C16H18O8Zn (C2): theory against experiment

### Volume
| source | value | notes |
|---|---|---|
| r2SCAN+rVV10 | 8.81 Å³/atom | calculated |
| measured | 9.50 Å³/atom | 296 K, diffraction |